Simulation summary

| compound | space group | case | theory | remark | result | expt. |
|---|---|---|---|---|---|---|
| As₂BaCd₂ | #194 | - | HSE06 hybrid DFT | - | calculated band gap 0.60 eV | As2BaCd2 (P-3m1): band gap 0.73 eV (powder, photoluminescence) |
| double perovskite Ba₂MoO₆Zn | - | - | r2SCAN meta-GGA | - | static dielectric constant 38.6 | - |
| Sr4SiAs4 | I-42m | - | r2SCAN+rVV10 | - | net magnetic moment 0.00 μB/atom | - |
| BeGeLi | #216 | - | DFT (PBEsol) | - | logarithmic mean energy of the phonons that couple 24.5 meV; London penetration depth without defects 33 nm; coherence length without defects 285 nm; spread of the superconducting gap over the Fermi surface 9 %; product of λ and the phonons' mean square energy 688 meV² | - |
| CdAlSbTe | P3m1 | - | r2SCAN meta-GGA | - | density 5.04 g/cm³; energy above competing phases 22 meV/atom; cohesive energy 2.77 eV/atom | - |
| MgZnGa | Pnma | - | r2SCAN, for the best-conducting or the mean polarisation | above a zero of ε1 at 1.75 eV that is too damped to count | energy of the lowest plasmon for the best-conducting or the mean polarisation 13.09 eV | - |
| CsPt₄Si₄ | #87 | - | r2SCAN+rVV10 | - | share of sunlight that a flat surface absorbs 61 %; plasmonic quality −ε1/ε2 at 633 nm 0.00; reflectance at 633 nm 41 %; transmittance of daylight through a film 10 nm thick 31 %; contrast of the reflectance between polarisations at 633 nm 7 points | - |
| BaP₂Pa | #166 | - | r2SCAN meta-GGA | - | density 6.42 g/cm³; energy above competing phases 18 meV/atom; cohesive energy 5.18 eV/atom; states at Fermi level 0.69 per eV per atom | - |
| ReTc₃ | #221 | - | r2SCAN meta-GGA | - | formation energy 0.06 eV/atom | - |
| CaPt₂Zn₂ | #139 | - | r2SCAN meta-GGA | - | phonon-limited resistivity at 300 K along the best direction in r2SCAN 8.24 μΩ cm; ratio of the highest to the lowest resistivity by direction in r2SCAN 1.62; phonon-limited resistivity at 77 K by Ziman's formula in r2SCAN 2.26 μΩ cm; rise of the phonon-limited resistivity with temperature at 300 K in r2SCAN 0.347 % per K; Drude lifetime of the electrons at 300 K in r2SCAN 14.6 fs; plasma energy in r2SCAN 5.50 eV | - |
| BeBrCl₃Li₂ | #148 | - | r2SCAN meta-GGA | - | volume 24.1 Å³/atom | - |
| BaHfAs2 | P63/mmc | - | r2SCAN+rVV10 | - | calculated band gap 0.00 eV | - |
| Li₇Si₂Sr₃ | #164 | - | r2SCAN meta-GGA | - | density 1.85 g/cm³; cohesive energy 2.31 eV/atom | - |
| NiAs-type BaO | - | - | r2SCAN meta-GGA | - | energy above competing phases 15 meV/atom | - |
| CeThRh2Sb2 | P-4m2 | - | r2SCAN meta-GGA | - | net magnetic moment 0.00 μB/atom | - |
| cubic Cl₃MgRb | - | - | time-dependent LDA | - | main peak of electron energy loss by TDDFT 22.3 eV | - |
| AsMgPd | #216 | - | r2SCAN meta-GGA | - | formation energy -0.59 eV/atom | - |
| Al₅HfSiV | #25 | - | DFT (PBE) | - | formation energy -0.31 eV/atom | - |
| Cs2CaSiO4 | P21/m | - | r2SCAN meta-GGA | - | calculated band gap 4.75 eV | - |
| Bi₃Br₃S | #11 | - | r2SCAN+rVV10 | - | volume 34.0 Å³/atom | - |
| double perovskite BiBr₆Cs₂Na | - | - | DFT-LDA | - | reflectance at 58.4 nm by TDDFT 3.5 %; reflectance at 30.4 nm by TDDFT 0.25 %; depth of absorption at 58.4 nm by TDDFT 19.1 nm; depth of absorption at 30.4 nm by TDDFT 87.4 nm; depth of absorption at 30.4 nm over that at 58.4 nm 4.6 | - |
| HoNiSi3 | Cmmm | - | r2SCAN meta-GGA | - | volume 16.1 Å³/atom | - |
| Cu₂KS₄Ta | #40 | - | r2SCAN meta-GGA | - | frequency of the strongest Raman line 434 cm⁻¹; scattering efficiency of the strongest Raman line above 50 cm⁻¹ 407.6 10⁻⁹ per cm and steradian; scattering efficiency of all the Raman lines above 50 cm⁻¹, longitudinal ones aside 2346.9 10⁻⁹ per cm and steradian; share of the strongest Raman line in the area of all above 50 cm⁻¹, longitudinal ones aside 17 %; highest vibration at Γ, without the longitudinal shift 434 cm⁻¹ | - |
| Ba₂O₆SnTi | #225 | - | HSE06 hybrid DFT | - | calculated least direct gap 4.54 eV | - |
| ordered RuGa₀.₅Al₁.₅ | #99 | - | r2SCAN+rVV10 | - | calculated band gap 0.00 eV | - |
| S₂Ti | #166 | - | r2SCAN+D4 | - | net magnetic moment 0.00 μB/atom | - |
| HgO₂Rb₂ | #139 | - | r2SCAN meta-GGA | - | formation energy -1.16 eV/atom | - |
| KAs2O3I | R3m | - | r2SCAN+rVV10 | - | formation energy -1.44 eV/atom | - |
| CIY₂ | #194 | - | r2SCAN meta-GGA | - | volume 22.7 Å³/atom | - |
| Mn₂NaSbSe | #107 | - | r2SCAN, averaged at 300 K | - | mean hole mass 0.43 mₑ | - |
| CaPt2Al2 | I4/mmm | wavelength: 633, thickness: 10 | PBEsol, from the optical spectrum | - | plasma energy of the free electrons 5.95 eV | - |
| Br₃Sb | #159 | - | r2SCAN+D3 | - | formation energy -0.65 eV/atom | Br3Sb (orthorhombic): formation enthalpy -259.4 kJ/mol (298 K) |